DFT results

r2SCAN+rVV10 gives WVS2Se2 in P3m1, trigonal (+3% biaxial strain in the (0001) plane, other dimensions held) a total magnetic moment per atom of 0.2 μB/atom.
rev-vdW-DF2 gives WMo3S8 in P-6m2 a calculated energy gap of 0.8 eV.
DFT-r2SCAN gives In3AlN4 in Pm (+2% uniaxial strain along [100]) an orientationally averaged effective hole mass (harmonic average) of 0.252 m_e, an elastic strain energy of 3.932 meV atom⁻¹ and a stress along the uniaxial loading direction (positive for tension) of 4.630 GPa.
DFT-PBEsol gives orthorhombic NbWMo in No. 42 ((001) plane strained biaxially by +3.6%) a d<sub>max</sub> from Nb to its first coordination shell of 2.858 Å and a strain perpendicular to the (001) plane of -3.269 %.
DFT-r2SCAN gives sarcopside Fe<sub>3</sub>P<sub>2</sub>O<sub>8</sub> a total magnetic moment per atom of 0.0 μB/atom.
PET-OMAD-S (machine-learned potential) predicts that orthorhombic MgZn<sub>2</sub>Te<sub>3</sub> in No. 44 ((001) plane strained biaxially by +3%) has an elastic strain energy of 8.090 meV atom⁻¹ and an average in-plane stress (tensile positive) of 1.400 GPa.
AM05 gives antiperovskite Fe<sub>3</sub>GaC (spin polarization neglected) a DOS within ~0.4 eV of E<sub>F</sub> of 1.339 states/eV per atom.
PBE+D3(BJ) predicts that AlBNP in P-6m2 (+4.5% shear strain between [1-100] and [11-20]) (remark: without LO-TO splitting) has a top zone-centre optical mode of 1028 cm⁻¹.
PBEsol+D3(BJ) gives hexagonal BaAgBi in No. 194 (remark: doubtful: it includes the strain energy of another functional's geometry) a formation enthalpy of -0.7 eV atom⁻¹.
DFT-r2SCAN gives Zr3Sn3N8 in Imm2 (remark: doubtful) a mean high-frequency relative permittivity of 8.077.
DFT-PBEsol predicts that tetragonal Nb<sub>2</sub>O<sub>5</sub> in No. 139 has a mean atomic volume of 19 Å³/atom. Experimentally, Nb2O5 (C2/c) has a volume of 11.91 Å³/atom (diffraction).
PBE+U predicts that orthorhombic Na<sub>2</sub>NiInF<sub>7</sub> in No. 74 has a largest atomic spin magnetic moment of 1.830 μB.
revTPSS gives trigonal In<sub>3</sub>NPAs in No. 156 a DOS within ~0.2 eV of E<sub>F</sub> of 0.116 states/eV per atom.
DFT-PBEsol predicts that tetragonal CO<sub>2</sub> in No. 136 (4 GPa) has a mean atomic volume of 8 Å³/atom. Experimentally, CO2 (Pa-3) at ambient pressure has a volume of 14.82 Å³/atom (150 K, diffraction).
CHGNet 0.3.0 (machine-learned potential) predicts that rhombohedral In<sub>6</sub>MoO<sub>12</sub> in No. 148 has a c<sub>44</sub> of 49.80 GPa, a Poisson's ratio (Hill) of 0.369, a speed of sound (longitudinal, polycrystalline) of 5.256 km s⁻¹, a polycrystalline transverse sound velocity of 2.397 km s⁻¹ and a Debye temperature from elastic constants of 344.3 K.
PBE+D3 gives monoclinic Ga<sub>6</sub>PSb<sub>5</sub> in No. 8 a mean atomic volume of 28 Å³/atom.
GFN1-xTB (tight binding) gives CuPt-ordered GaP<sub>0.5</sub>As<sub>0.5</sub> a lowest zone-center optical phonon frequency (negative if imaginary) of 58.83 cm⁻¹.
DFT-PBEsol gives Nb3AlC2 in P63/mmc a DOS within ~0.4 eV of E<sub>F</sub> of 0.282 states/eV per atom.
r2SCAN+rVV10 predicts that Hf3Zr4Si in Pmm2 has a calculated energy gap of 0.0 eV.
DFT-PBE gives CoZnTe2 in P3m1 (+1.5% biaxial strain in the (11-20) plane) a total magnetic moment per atom of 0.5 μB/atom.
PBE0@PBE gives Ba2SrZr2SnO9 in P3m1 (+1% biaxial strain in the (0001) plane) a calculated energy gap of 6.4 eV.
DFT (LDA) gives monoclinic Zr<sub>3</sub>Ge<sub>3</sub>N<sub>8</sub> in No. 5 ((100) plane strained biaxially by +1%) a calculated energy gap of 1.5 eV.
PBE+D3(BJ) predicts that Td-WTe<sub>2</sub> has a cell parameter a of 3.483 Å, a unit cell dimension b of 6.264 Å, a c-axis length of 13.64 Å, a calculated density of 9.799 g/cm3, a mean NN distance of 2.746 Å and a minimum first-shell coordination distance d<sub>min</sub> of Te of 2.712 Å. As measured, it has a = 3.496, b = 6.282, c = 14.073 Å (orthorhombic Td, earlier experimental lattice parameter, on the paper's own axes) and a density of 9.43 g/cm³.
DFT-PBEsol gives 27R-SiC in No. 160 (ε<sub>biax</sub> = +1% in the (0001) plane, all other strains zero) a mean NN distance of 1.897 Å, a minimum first-shell coordination distance d<sub>min</sub> of Si of 1.894 Å and a d<sub>max</sub> from Si to its first coordination shell of 1.902 Å.